DFT results

Ge1 N4 Si2 Zn1 (space group I-4, tetragonal) was studied in DFT (PBEsol), where its density equals 4.638 g/cm³, its mean distance to the nearest neighbour equals 1.857 Å, its lattice constant a equals 4.691 Å, its lattice constant c equals 8.141 Å and its mean distance from the Zn site to its 4 nearest neighbours equals 2.121 Å.

V2AlC MAX phase (space group P6_3/mmc, hexagonal) ((0001)-plane biaxial strain: +1%) was studied in DFT (PBE), where its density of states within about 0.2 eV of the Fermi level equals 0.586 states/eV per atom, its energy relative to the unstrained cell equals 2.351 meV/atom and its mean in-plane stress, positive in tension equals 3.280 GPa.

Within MACE-MPA-0 (machine-learned potential), cubic GeTe (space group Fm-3m) (+3% biaxial strain in the (001) plane, other dimensions held) is found to have an energy relative to the unstrained cell of 20.04 meV/atom and a mean in-plane stress, positive in tension of 3.660 GPa.

Within WC, yttrium tantalum oxide (YTaO4) (space group Cmmm, orthorhombic) is found to have a volume of 13 Å³/atom. When YTaO4 (P2/c) is measured, the volume is 12.21 Å³/atom (diffraction).

Within DFT (PBEsol), zirconium tantalum titanium silicide (ZrTaTi2Si4) (space group Pmmm, orthorhombic) is found to have a density of states within about 0.2 eV of the Fermi level of 0.533 states/eV per atom.

ordered ZnSe0.5Te0.5 (space group P3m1, trigonal) was studied in DFT (PBE), where its lattice constant a equals 4.208 Å, its lattice constant c equals 6.912 Å, its density equals 5.285 g/cm³ and its mean distance to the nearest neighbour equals 2.533 Å.

Y6NiI10 (space group P-1) was studied in DFT (PBEsol), where its longest distance from Y to its first shell of neighbours equals 2.643 Å.

Within PET-MAD-S 1.6 (machine-learned potential), NbSi7C4Ge4 (space group P3m1) (remark: doubtful: it includes the strain energy of another functional's geometry) is found to have a formation energy of 0.2 eV/atom.

ordered Si0.5Ge0.5 (space group P-3m1, trigonal) ((0001)-plane biaxial strain: +4.5%) was studied in revPBE, where its energy relative to the unstrained cell equals 45.36 meV/atom and its mean in-plane stress, positive in tension equals 6.603 GPa.

Within DFT (PBEsol), nickel silicide (NiSi2) (space group P-3m1, trigonal) is found to have a formation energy of -0.2 eV/atom. As measured, NiSi2 (Fm-3m) has a formation enthalpy of -87 kJ/mol.

Within DFT (PBEsol), Al5 As3 P1 Sb1 (space group R3m, rhombohedral) is found to have a bulk modulus of 70 GPa.

Within DFT (PBE), beryllium zinc oxide (Be3ZnO4) (space group Amm2, orthorhombic) (uniaxial strain ∥ [010]: +0.75%) is found to have a volume of 9 Å³/atom.

Within MACE-MPA-0 (machine-learned potential), stannite Cu2HgSiTe4 (space group I-42m) (+1.5% uniaxial strain along [110], other dimensions held) is found to have an energy relative to the unstrained cell of 1.469 meV/atom and a uniaxial stress, positive in tension of 1.071 GPa.

alpha-GaPO4 (space group P3121) was studied in DFT (PBE), where its volume equals 14 Å³/atom. As measured, it has a volume of 12.74 Å³/atom (293 K, diffraction).

Within DFT-LDA, anatase-type SnO2 (uniaxial ε_[110] = -3%, ε_⊥ = 0) is found to have a theoretical band gap of 1.7 eV. In experiments on unstrained SnO2 (rutile, P42/mnm), the band gap is 3.54 eV (298 K, direct).

rock-salt RbF (biaxially strained by -3% in the (110) plane, cell otherwise fixed) was studied in PET-MAD-S 1.6 (machine-learned potential) (remark: without LO-TO splitting), where its highest zone-center phonon frequency equals 204 cm-1. Experiment gives unstrained RbF (Fm-3m) a highest zone-centre phonon of 156 cm⁻¹ (far-infrared reflection).